Simulation summary

| compound | symmetry | case | theory | remark | result | experiment |
|---|---|---|---|---|---|---|
| ZrNi | Pnma | - | DFT (PBEsol) | - | mean atomic volume 16 Å^3/atom | ZrNi (Cmcm): volume = 16.65 Å³/atom (diffraction) |
| CaZrO3 | P3m1 | under biaxial strain of +1% in the (0001) plane | HSE06@PBE | - | calculated Eg 5.5 eV | - |
| ZrPtS4 | P2/m | -2% biaxial strain in the (100) plane | DFT (LDA) | - | mean atomic volume 18 Å^3/atom | - |
| Ge4SSe2Te | Pm | -2.25% uniaxial strain along [010] | rev-vdW-DF2 | - | hole eff. mass (directional harmonic avg.) 0.307 m0; energy relative to the unstrained structure 2.152 meV atom⁻¹; tension-positive uniaxial stress -1.240 GPa | - |
| ordered InP0.5As0.5 | P-4m2 | +1% strain applied along the [100] axis | DFT (PBE) | - | lattice parameter c 6.029 Å; theoretical density 4.986 g cm⁻³; average nearest-neighbor distance ⟨dNN⟩ 2.612 Å; distance from phosphorus to the closest atom in its first coordination shell 2.596 Å; longest P–X distance (X = first-shell neighbor) 2.602 Å; mean ε_trans -0.278 % | - |
| IrNi3GeSi3 | Pm | -1.5% biaxial strain in the (001) plane | DFT (PBEsol) | - | density of states N(E) averaged over approximately EF ± 0.2 eV 0.275 states/eV per atom; energy relative to the unstrained structure 5.865 meV atom⁻¹; average of the two in-plane principal stresses (tension taken as positive) -4.792 GPa | - |
| AlB2N3 | Imm2 | - | mBJ | - | electron effective mass 0.43 m0 | - |
| ordered Sc0.6Al0.4N | I4/mmm | - | DFT (PBEsol) | - | a 3.075 Å; lattice parameter c 21.59 Å; theoretical density 4.211 g cm⁻³; average nearest-neighbor distance ⟨dNN⟩ 2.112 Å | - |
| GaAl3N2P2 | Pm | - | DFT (LDA) | doubtful: it includes the strain energy of another functional's geometry | ΔEf -0.8 eV atom⁻¹ | - |
| CsCl-type TiCo | - | -1.5% strain applied along the [111] axis | DFT (PBE) | doubtful | a 2.966 Å; theoretical density 6.797 g cm⁻³; average nearest-neighbor distance ⟨dNN⟩ 2.534 Å; distance from titanium to the closest atom in its first coordination shell 2.534 Å; longest Ti–X distance (X = first-shell neighbor) 2.580 Å; mean ε_trans 0.517 % | unstrained TiCo (Pm-3m): a = 2.986 Å (powder, X-ray diffraction) |
| ordered Hg0.75Zn0.25 | Fm-3m | - | DFT (r2SCAN) | doubtful: it includes the strain energy of another functional's geometry | ΔEf 0.2 eV atom⁻¹ | - |
| ThCoAl4 | Cmcm | - | DFT (PBEsol) | - | bulk modulus 108 GPa | - |